Simulation summary

Q: What does SCAN give for cubic potassium niobate?
A: The compression modulus is 197 GPa.
As measured, KNbO3 (perovskite, Amm2) has a bulk modulus of 138 GPa.

Task: estimate the optB88-vdW result for α-cesium chloride in Pm-3m.
Answer: compression modulus 20 GPa
As measured, CsCl (Pm-3m) has a bulk modulus of 18.2 GPa (CsCl type).

Task: estimate the optB86b-vdW result for rhombohedral LaAlO3 in R-3c.
Answer: compression modulus 192 GPa
Experiment gives it a bulk modulus of 195.8 GPa (average of Carpenter et al.'s measured elastic constants).

Q: What does rev-vdW-DF2 give for Pb5Ge3O11 in P3?
A: The compression modulus is 38 GPa.
Experimentally, Pb5Ge3O11 (P3) has a bulk modulus of 39.51 GPa (trigonal, single crystal, 298 K, Hill average of single-crystal constants, adiabatic, ultrasonic pulse).

Task: estimate the GGA-PBE result for pyrochlore Y2Ti2O7 in Fd-3m.
Answer: compression modulus 185 GPa
When it is measured, the bulk modulus is 204 GPa (high-pressure X-ray diffraction).

Q: What does HSEsol give for colquiriite LiCAF?
A: The compression modulus is 74 GPa.

Task: estimate the vdW-DF2 result for matlockite-type SrClF in P4/nmm.
Answer: compression modulus 50 GPa
Experiment gives it a bulk modulus of 53.7 GPa.

Q: What does LDA, under hydrostatic pressure give for tetragonal barium tungstate?
A: The compression modulus is 70 GPa.
As measured, it has a bulk modulus of 57 GPa (scheelite, powder x-ray diffraction under pressure).

Task: estimate the RPA result for LuNi<sub>2</sub>B<sub>2</sub>C (lutetium nickel borocarbide) in I4/mmm (on the r2SCAN structure).
Answer: compression modulus 190 GPa

Task: estimate the PBE, Reuss's bound, as under hydrostatic pressure result for V<sub>6</sub>O<sub>13</sub> (hexavanadium tridecaoxide) in C2/m.
Answer: compression modulus 153 GPa

Task: estimate the GGA-PBE result for TlCl in Pm-3m.
Answer: compression modulus 22 GPa
When it is measured, the bulk modulus is 23.8 GPa.

Q: What does PBEsol, Reuss's bound at 300 K, on the crystal relaxed again in that give for alpha-lithium oxide?
A: The compression modulus is 74 GPa.
Experiment gives Li2O (Fm-3m) a bulk modulus of 82 GPa (300 K, from elastic constants by inelastic neutron scattering).

Task: estimate the revPBE result for geversite (platinum diantimonide).
Answer: compression modulus 99 GPa

Task: estimate the B3LYP result for wulfenite (lead molybdate).
Answer: compression modulus 66 GPa
When it is measured, the bulk modulus is 70.8 GPa (wulfenite, single crystal, 298 K, adiabatic).

Q: What does r2SCAN0 give for Ti<sub>2</sub>CS MAX phase?
A: The compression modulus is 203 GPa.
Measurements on Ti2CS (P63/mmc) find a bulk modulus of 191 GPa (powder, synchrotron X-ray diffraction in a diamond anvil cell to 47 GPa).

Q: What does r2SCAN+rVV10 give for AlB2-type scandium diboride?
A: The compression modulus is 198 GPa.
When it is measured, the bulk modulus is 196 GPa (powder, high-pressure X-ray diffraction).

Q: What does BLYP give for Li<sub>2</sub>GeO<sub>3</sub> (lithium metagermanate) in Cmc2<sub>1</sub>?
A: The compression modulus is 64 GPa.

Task: estimate the HSEsol result for paraelectric cesium dihydrogen phosphate.
Answer: compression modulus 25 GPa

Q: What does vdW-DF3-opt2, Reuss's bound, as under hydrostatic pressure give for hcp Cd in P63/mmc?
A: The compression modulus is 44 GPa.
In the lab, Cd (P63/mmc) shows a bulk modulus of 46.7 GPa (298 K, isothermal).

Task: estimate the r2SCAN+D4, Reuss's bound, as under hydrostatic pressure result for ReB<sub>4</sub> (rhenium tetraboride) in P6<sub>3</sub>/mmc.
Answer: compression modulus 317 GPa

Task: estimate the r2SCAN+D4 result for cubic Sc2O3 in Ia-3.
Answer: compression modulus 185 GPa
In the lab, it shows a bulk modulus of 189 GPa (powder, equation of state).

Task: estimate the HSEsol result for huntite-type YAB.
Answer: compression modulus 212 GPa

Q: What does MS2 give for hexagonal lanthanum oxide?
A: The compression modulus is 123 GPa.
As measured, La2O3 (P-3m1) has a bulk modulus of 113 GPa (powder, high-pressure equation of state).

Q: What does AFQMC, under hydrostatic pressure give for perovskite KMgF3 in Pm-3m (on the r2SCAN structure) (remark: in a supercell of 10 atoms, carried to the infinite crystal by the RPA)?
A: The compression modulus is 79 GPa.
Measurements on it find a bulk modulus of 71.2 GPa (cubic perovskite, high-pressure synchrotron powder x-ray diffraction).

Task: estimate the vdW-DF2 result for Ag (silver).
Answer: compression modulus 62 GPa
Experiment gives Ag (Fm-3m) a bulk modulus of 103.6 GPa (fcc, 298 K).

Q: What does HSE06, Reuss's bound, as under hydrostatic pressure give for tetragonal zircon bismuth vanadate?
A: The compression modulus is 117 GPa.
Experiment gives BiVO4 (C2/c) a bulk modulus of 150 GPa.

Q: What does vdW-DF-cx give for cubic barium titanate in Pm-3m?
A: The compression modulus is 178 GPa.
As measured, BaTiO3 (Pm-3m) has a bulk modulus of 200 GPa (cubic perovskite).

Q: What does revPBE give for hcp Ru in P63/mmc?
A: The compression modulus is 302 GPa.
Experimentally, it has a bulk modulus of 321 GPa.

Q: What does revTPSS give for BaB<sub>6</sub> (barium hexaboride) in Pm-3m?
A: The compression modulus is 148 GPa.

Task: estimate the SCAN result for SrIn<sub>2</sub>As<sub>2</sub> in P6<sub>3</sub>/mmc.
Answer: compression modulus 51 GPa

Task: estimate the rev-vdW-DF2 result for hafnium tin carbide MAX phase in P6<sub>3</sub>/mmc.
Answer: compression modulus 146 GPa
In the lab, it shows a bulk modulus of 169 GPa (211 MAX phase, hexagonal, powder, 300 K, high-pressure energy-dispersive XRD in DAC).

Task: estimate the GGA-PBE result for CaCu5-type lanthanum pentanickel.
Answer: compression modulus 136 GPa
When it is measured, the bulk modulus is 137.4 GPa (ultrasound).